ordered Si3.5Ge1.5C2 (space group No. 146) by PET-OMat-S (machine-learned potential) → single-crystal elastic constant C44 83.50 GPa, Poisson's ratio (Voigt–Reuss–Hill average) 0.196, calculated Vickers hardness (empirical relation) 14.49 GPa
Pt5Rh4 (space group No. 139) by PET-MAD-S 1.6 (machine-learned potential) → single-crystal elastic constant C44 106.5 GPa, Poisson's ratio (Voigt–Reuss–Hill average) 0.329, polycrystalline P-wave velocity 4.517 km s⁻¹, polycrystalline transverse sound velocity 2.281 km s⁻¹, Debye temperature from elastic constants 311.3 K
Mo3VN4 (space group No. 187) by PET-OMAD-S (machine-learned potential) → single-crystal elastic constant C44 140.5 GPa, largest normal-mode wavenumber at the simulation cell's Brillouin-zone center 577.3 1/cm, mixing enthalpy with respect to P-6m2 MoN and P-6m2 VN -19.55 meV atom⁻¹, Poisson's ratio (Voigt–Reuss–Hill average) 0.295, polycrystalline P-wave velocity 7.867 km s⁻¹, polycrystalline transverse sound velocity 4.241 km s⁻¹
Zn2AuEuGe (space group No. 42) by MACE-MPA-0 (machine-learned potential) → single-crystal elastic constant C44 30.00 GPa, Poisson's ratio (Voigt–Reuss–Hill average) 0.341, polycrystalline P-wave velocity 3.331 km s⁻¹, polycrystalline transverse sound velocity 1.638 km s⁻¹, Debye temperature from elastic constants 199.7 K
SnAgCl3 (space group No. 148) by PET-MAD-S 1.6 (machine-learned potential) → single-crystal elastic constant C44 2.69 GPa, Poisson's ratio (Voigt–Reuss–Hill average) 0.438, polycrystalline P-wave velocity 2.564 km s⁻¹, polycrystalline transverse sound velocity 0.854 km s⁻¹, Debye temperature from elastic constants 95.92 K
SnZr2 (space group No. 194) by PBEsol → single-crystal elastic constant C44 48.09 GPa, Poisson's ratio (Voigt–Reuss–Hill average) 0.285, polycrystalline P-wave velocity 5.000 km s⁻¹, polycrystalline transverse sound velocity 2.740 km s⁻¹, Debye temperature from elastic constants 327.6 K
GaGeSe (space group No. 166) by PET-OMat-S+D3(BJ) (machine-learned potential) → single-crystal elastic constant C44 12.00 GPa, Poisson's ratio (Voigt–Reuss–Hill average) 0.257
SnPt2Zr2Si (space group No. 160) by MACE-MPA-0 (machine-learned potential) → single-crystal elastic constant C44 53.30 GPa, Poisson's ratio (Voigt–Reuss–Hill average) 0.339, polycrystalline P-wave velocity 4.867 km s⁻¹, polycrystalline transverse sound velocity 2.404 km s⁻¹, Debye temperature from elastic constants 293.4 K
SbAlO3 (space group No. 160) by SevenNet-l3i5+D3(BJ) (machine-learned potential) → single-crystal elastic constant C44 36.95 GPa, Poisson's ratio (Voigt–Reuss–Hill average) 0.283, polycrystalline P-wave velocity 5.429 km s⁻¹, polycrystalline transverse sound velocity 2.988 km s⁻¹, Debye temperature from elastic constants 440.3 K
Sc2O3 (space group R-3c) by PBEsol → single-crystal elastic constant C44 88.46 GPa, Poisson's ratio (Voigt–Reuss–Hill average) 0.303, polycrystalline P-wave velocity 8.687 km s⁻¹, polycrystalline transverse sound velocity 4.621 km s⁻¹, Debye temperature from elastic constants 680.8 K [expt.: Sc2O3 (Ia-3): Poisson's ratio = 0.288 (polycrystal, 99.8% dense, ultrasonic pulse-echo), longitudinal speed of sound = 8.8 km/s (at room temperature, by ultrasonic pulse-echo, on a polycrystal), transverse speed of sound = 4.8 km/s (at room temperature, by ultrasonic pulse-echo, on a polycrystal)]
SrCaZnN2 (space group I4mm) by HISS → single-crystal elastic constant C44 26.06 GPa, Poisson's ratio (Voigt–Reuss–Hill average) 0.279, polycrystalline P-wave velocity 5.752 km s⁻¹, polycrystalline transverse sound velocity 3.186 km s⁻¹, Debye temperature from elastic constants 407.0 K
Al2Cu4Y (space group No. 139) by PET-OMat-S (machine-learned potential) → single-crystal elastic constant C44 50.05 GPa, Poisson's ratio (Voigt–Reuss–Hill average) 0.278, polycrystalline P-wave velocity 5.348 km s⁻¹, polycrystalline transverse sound velocity 2.967 km s⁻¹, Debye temperature from elastic constants 398.9 K
In3RhMg12 (space group No. 123) by PET-OMAD-S (machine-learned potential) → single-crystal elastic constant C44 25.21 GPa, Poisson's ratio (Voigt–Reuss–Hill average) 0.284
Ti3Mo3Ge2Si (space group P-62m) by SevenNet-l3i5 (machine-learned potential) → single-crystal elastic constant C44 69.19 GPa, Poisson's ratio (Voigt–Reuss–Hill average) 0.359, polycrystalline P-wave velocity 6.222 km s⁻¹, polycrystalline transverse sound velocity 2.918 km s⁻¹, Debye temperature from elastic constants 392.3 K
ZnAu2MgBa (space group No. 119) by PET-OMAD-S (machine-learned potential) → single-crystal elastic constant C44 24.40 GPa, Poisson's ratio (Voigt–Reuss–Hill average) 0.357, polycrystalline P-wave velocity 3.009 km s⁻¹, polycrystalline transverse sound velocity 1.419 km s⁻¹, Debye temperature from elastic constants 167.0 K
Cd3BeTe4 (space group No. 121) by MACE-MPA-0 (machine-learned potential) → single-crystal elastic constant C44 21.86 GPa, Poisson's ratio (Voigt–Reuss–Hill average) 0.334, polycrystalline P-wave velocity 3.325 km s⁻¹, polycrystalline transverse sound velocity 1.662 km s⁻¹, Debye temperature from elastic constants 173.5 K
Zr2TiRe8Al (space group P3m1) by MACE-MPA-0 (machine-learned potential) → single-crystal elastic constant C44 60.30 GPa, largest normal-mode wavenumber at the simulation cell's Brillouin-zone center 235.6 1/cm, mixing enthalpy with respect to P3m1 Ti3Re8Al and P3m1 Zr3Re8Al -1.474 meV atom⁻¹, Poisson's ratio (Voigt–Reuss–Hill average) 0.372, polycrystalline P-wave velocity 5.114 km s⁻¹, polycrystalline transverse sound velocity 2.307 km s⁻¹
Ga4Zr8B3C (space group No. 166) by PET-OMAD-S (machine-learned potential) → single-crystal elastic constant C44 79.74 GPa, largest normal-mode wavenumber at the simulation cell's Brillouin-zone center 598.4 1/cm, mixing enthalpy with respect to R-3m Zr2GaC and R-3m Zr2GaB 0.934 meV atom⁻¹, Poisson's ratio (Voigt–Reuss–Hill average) 0.262, polycrystalline P-wave velocity 5.552 km s⁻¹, polycrystalline transverse sound velocity 3.152 km s⁻¹
Ba2Au6AgZn (space group C2/m) by MACE-MPA-0 (machine-learned potential) (remark: doubtful) → single-crystal elastic constant C44 5.48 GPa, Poisson's ratio (Voigt–Reuss–Hill average) 0.420, polycrystalline P-wave velocity 2.449 km s⁻¹, polycrystalline transverse sound velocity 0.909 km s⁻¹, Debye temperature from elastic constants 103.2 K
CsHBr2 (space group No. 140) by PBEsol → single-crystal elastic constant C44 4.84 GPa, largest normal-mode wavenumber at the simulation cell's Brillouin-zone center 1006 1/cm, Poisson's ratio (Voigt–Reuss–Hill average) 0.307, polycrystalline P-wave velocity 2.205 km s⁻¹, polycrystalline transverse sound velocity 1.164 km s⁻¹, Debye temperature from elastic constants 120.1 K
Rb2NaAs (space group P63/mmc) by PBEsol → single-crystal elastic constant C44 9.24 GPa, Poisson's ratio (Voigt–Reuss–Hill average) 0.247, polycrystalline P-wave velocity 2.889 km s⁻¹, polycrystalline transverse sound velocity 1.675 km s⁻¹, Debye temperature from elastic constants 169.0 K
Ni8Hf (space group No. 139) by PET-OMat-S (machine-learned potential) → single-crystal elastic constant C44 111.8 GPa, Poisson's ratio (Voigt–Reuss–Hill average) 0.319, polycrystalline P-wave velocity 5.351 km s⁻¹, polycrystalline transverse sound velocity 2.757 km s⁻¹, Debye temperature from elastic constants 405.1 K
Cu2BaSi (space group No. 194) by MACE-MPA-0 (machine-learned potential) → single-crystal elastic constant C44 12.19 GPa, Poisson's ratio (Voigt–Reuss–Hill average) 0.275
Zr2Ni2Sb (space group P4/mbm) by MACE-MPA-0 (machine-learned potential) → single-crystal elastic constant C44 49.80 GPa, Poisson's ratio (Voigt–Reuss–Hill average) 0.354, polycrystalline P-wave velocity 4.640 km s⁻¹, polycrystalline transverse sound velocity 2.206 km s⁻¹, Debye temperature from elastic constants 285.9 K